Computed values

Ti2Cu3 (I4/mmm, no. 139), biaxially strained by -1% in the (001) plane by DFT-r2SCAN (remark: doubtful) => atomic volume 13.6 A^3/atom; vs experiment: unstrained Ti2Cu3 (I4/mmm): volume 13.77 Å³/atom (diffraction)
Ba2Zn2Se3S (Pm, no. 6) by SCAN+rVV10 => computed bandgap 2.28 eV
Sc3CuGa3Ge2 (P-62m, no. 189) by DFT-r2SCAN => density of states within about 0.2 eV of the Fermi energy 0.444 states/eV per atom
MnCo4Pd (P3m1, no. 156) by DFT-r2SCAN (remark: doubtful) => ΔH_f 0.05 eV per atom